Compound, Symmetry, System, Functional, Remark, Result, expt.
CrAsSe₄, -, ultrathin sheet, HSEsol, "doubtful: the k-mesh, or the interpolation on it, may be too coarse", net magnetic moment μ 0.43 Bohr magnetons per atom, -
EuAl₂Si₂, P-3m1, uniaxially strained by +1.5% along [0001], PET-OMat-S (machine-learned potential), -, average volume per atom 21.7 Å^3/atom, "unstrained EuAl2Si2 (P-3m1): volume = 21.98 Å³/atom (293 K, diffraction)"
VNbAs₂Cl₂, P2/m, +3% isotropic strain within the (010) plane, DFT (r2SCAN), -, net magnetic moment μ 0.00 Bohr magnetons per atom, -
ordered W₀.₇₅Mo₀.₂₅O₃, P4, -, PET-OMAD-S (machine-learned potential), -, average volume per atom 13.6 Å^3/atom, -
wurtzite BP, P6₃mc, under an applied pressure of 7.5 GPa, GFN1-xTB (tight binding), -, softest optical mode frequency at q = 0 (negative if unstable) 187.4 cm⁻¹, -
L12 FeNi₃, Pm-3m, -, rSCAN, -, net magnetic moment μ 1.32 Bohr magnetons per atom, saturation moment per atom = 1.183 μB (magnetic induction)
Cd₃STe₂, I-4m2, -, hybrid DFT (HSE06), -, theoretical E_g (direct) 1.353 eV, -
ordered W₀.₆Mo₀.₄, I4/mmm, -, DFT (PBE), -, density of electronic states g(E) within roughly 0.2 eV on either side of the Fermi level 0.520 states/eV per atom, -
FeSb3, Im-3, +4.5% shear strain between [110] and [001], DFT (PBEsol), -, average nearest-neighbor distance 2.504 angstrom; shortest Sb nearest-neighbour distance 2.498 angstrom; d_max from Sb to its first coordination shell 2.526 angstrom, -
YTaO₄, P-4m2, -, rev-vdW-DF2, doubtful, average electron effective mass 0.69 m_e, -
SbBN₂, P-6m2, -, DFT (LDA), -, density of electronic states g(E) within roughly 0.2 eV on either side of the Fermi level 0.417 states/eV per atom, -
NiPdRh₄S₈, F-43m, -1.2% isotropic strain within the (001) plane, DFT (PBEsol), -, theoretical band-gap energy 0.00 eV, -
cubic Cu₂Te, -, under an applied pressure of 6 GPa, DFT (PBE), -, theoretical band-gap energy 0.00 eV, "Cu2Te (hexagonal) at ambient pressure: band gap = 1.1 eV (300 K, direct, uncertain)"
In4Ga4P5As3, Cm, -, DFT (PBE), -, average volume per atom 24.6 Å^3/atom, -
Ag₂CuIn₃Sn₂, Pm, -, DFT (PBEsol), -, density of electronic states g(E) within roughly 0.2 eV on either side of the Fermi level 0.406 states/eV per atom, -
TlGaS₂, P-6m2, -, PET-OMat-S+D3(BJ) (machine-learned potential), -, elastic stiffness constant C44 9.24 GPa; VRH Poisson's ratio 0.273, -